Simulation summary

Task: estimate the rSCAN result for CoPd3 (P4/mmm) (on the lattice of CoNi3).
Answer: net spin moment 0.72 μB/atom
In experiments on unstrained CoPd3 (phase not stated), the saturation moment per atom is 0.84 μB.

Q: What does LDA give for ordered MoSSe0.5Te0.5 (P3m1) ((0001) biaxial strain, ε = +1%) (remark: without LO-TO splitting)?
A: The highest phonon wavenumber at q = 0 (without LO–TO splitting) is 432 cm⁻¹.

Q: What does LDA give for Ga3Al3PAs5 (P3m1)?
A: The formation energy from the elements is -0.41 eV/atom.

Task: estimate the PBEsol result for Li13Sn5 (P-3m1) (-0.8% uniaxial strain along [1-100]).
Answer: DOS within ~0.4 eV of EF 0.186 states/eV per atom, E(ε) − E(0) 0.245 meV per atom and axial stress under uniaxial loading (tensile positive) -0.528 GPa

Task: estimate the PBEsol result for MnZnS2 (R3m) (remark: not the ground state).
Answer: max. atomic spin moment ms 4.255 μB

Task: estimate the PBEsol result for MnNiAsBr (P3m1) (at 16 GPa).
Answer: DOS within ~0.2 eV of EF 0.602 states/eV per atom, mean magnitude of the group velocity on the Fermi surface 2.454 10⁵ m/s, spin polarization ratio near the Fermi energy -11.48 % and max. atomic spin moment ms 2.697 μB

Task: estimate the PBEsol result for FeCa2H6 (Fm-3m).
Answer: calculated minimum vertical band gap 1.307 eV

Q: What does PET-MAD-S 1.6 (machine-learned potential) give for rocksalt PbTe (+1% strain applied along the [001] axis)?
A: The V/N is 35.5 Å³/atom.
Measurements on unstrained PbTe (Fm-3m) find a volume of 33.60 Å³/atom (diffraction).

Task: estimate the r2SCAN result for CaSbO3 (Pm-3m).
Answer: DOS within ~0.2 eV of EF 0.129 states/eV per atom

Task: estimate the PBE result for NbBiBa2O6 (P4/mmm) (at p = 8 GPa).
Answer: lattice constant a 4.243 angstrom, c 8.456 angstrom, density 7.335 g cm⁻³, average nearest-neighbour interatomic distance 2.229 angstrom, minimum first-shell distance around Nb 1.909 angstrom and maximum first-shell Nb–neighbour separation r_max 2.122 angstrom

Task: estimate the GW (G₀W₀@PBEsol) result for TiGeO4 (Cmmm).
Answer: calculated minimum vertical band gap 2.893 eV

Task: estimate the PBE result for Zn3SSeTe (P3m1) ((0001) biaxial strain, ε = +0.75%).
Answer: lattice constant a 4.128 angstrom, c 9.995 angstrom, density 4.895 g cm⁻³, average nearest-neighbour interatomic distance 2.462 angstrom, minimum first-shell distance around Zn 2.348 angstrom and maximum first-shell Zn–neighbour separation r_max 2.661 angstrom

Task: estimate the PBEsol result for NaRb5Se3 (P-62m).
Answer: V/N 39.9 Å³/atom

Task: estimate the r²SCAN+rVV10 result for ordered SnS0.5Se0.5 (Pmc2_1).
Answer: density 5.574 g cm⁻³, average nearest-neighbour interatomic distance 2.662 angstrom, lattice constant a 4.034 angstrom, b lattice parameter 4.538 angstrom, c 11.34 angstrom and mean distance d_avg of the 3 nearest atoms from the Sn site 2.703 angstrom

Q: What does SCAN give for RhTi (P-6m2)?
A: The DOS within ~0.2 eV of EF is 1.365 states/eV per atom and the mean magnitude of the group velocity on the Fermi surface is 2.747 10⁵ m/s.

Q: What does HSE06 give for MoO2 (Fm-3m)?
A: The calculated Eg is 2.62 eV.